Na2Cu5S5 (P3m1) by r²SCAN -> density 4.19 g/cm3, energy relative to competing phases 39 meV per atom, cohesive energy Ec 3.58 eV/atom, total density of states (TDOS) at EF 0.51 per eV per atom
K2Fe2O(AsO4)2 (Pnma) by r²SCAN+U -> V/N 14.7 A^3/atom
AlPO4 (C222) by HSE06 -> V/N 22.6 A^3/atom; vs experimental value: AlPO4 (P3121): volume 12.86 Å³/atom (diffraction)
MnO (P63/mmc) by r²SCAN+U -> largest altermagnetic splitting between spin-up and spin-down bands 0.17 eV, average altermagnetic spin splitting 0.021 eV, E(lowest non-altermagnetic order) − E(lowest altermagnetic order) 0.2 meV per magnetic atom
1T-MnS2 (P-3m1) by r²SCAN -> ΔHf -0.78 eV/atom; vs experimental value: MnS2 (Pa-3): formation enthalpy -223.9 kJ/mol, or -0.7735 eV/atom (298 K)
Li4FeO5 (I4/m) by r²SCAN+U -> ΔHf -1.64 eV/atom
BaH(NH2) (C2/m) by r²SCAN -> V/N 15.4 A^3/atom
rock-salt RbF (Fm-3m) by r²SCAN -> ΔHf -2.87 eV/atom; vs experimental value: formation enthalpy -549.3 kJ/mol, or -2.847 eV/atom (298 K)
NaTi2S4 (R-3m) by r²SCAN -> calculated band-gap energy 0.00 eV
ilmenite (FeTiO3) by GGA-PBE -> density 4.80 g/cm3, energy relative to competing phases 72 meV per atom, cohesive energy Ec 6.11 eV/atom, total density of states (TDOS) at EF 0.48 per eV per atom; vs experimental value: density 4.72 g/cm³
HgIn2S4 (Fd-3m) by r²SCAN -> density 5.66 g/cm3, energy relative to competing phases -27 meV per atom, cohesive energy Ec 3.08 eV/atom; vs experimental value: density 5.79 g/cm³ (spinel)
Hf7O11N2 (C2/m) by GGA-PBE -> V/N 14.2 A^3/atom
Na2Zn2Ti2O7 (P1) by r²SCAN+U -> density 3.97 g/cm3, energy relative to competing phases 83 meV per atom
AgZrCl7 (P-1) by r²SCAN+rVV10 -> ΔHf -1.37 eV/atom
CsTlAlF5 (P-6m2) by r²SCAN -> net magnetic moment μ 0.00 μ_B/atom
LiLa2TaO6 (C2/m) by G0W0@r²SCAN, before the exciton -> calculated G0W0 band gap without excitonic effects 6.00 eV
RhIn6 (Pmn21) by r²SCAN -> ΔHf -0.22 eV/atom
TiPO3F3 (P-1) by r²SCAN+rVV10 -> net magnetic moment μ 0.00 μ_B/atom
Li2TiN2 (P-4m2) by HSE06 -> calculated band-gap energy 2.48 eV
LuAu2Cd (Fm-3m) by r²SCAN -> net magnetic moment μ 0.00 μ_B/atom
Tl2CdGeSe4 (I-42m) by HSE06 -> calculated minimum direct band gap 1.24 eV; vs experimental value: band gap 1.71 eV (tetragonal)
zinc-blende CuBr by vdW-DF-cx -> V/N 22.3 A^3/atom; vs experimental value: volume 23.03 Å³/atom (diffraction)
ClF2 (P-1) by r²SCAN+rVV10 -> ΔHf -0.67 eV/atom
LiBO2 (R-3m) by r²SCAN -> density 3.39 g/cm3, energy relative to competing phases 768 meV per atom, cohesive energy Ec 5.16 eV/atom; vs experimental value: LiBO2 (phase not stated): density 2.18 g/cm³ (298 K, monoclinic)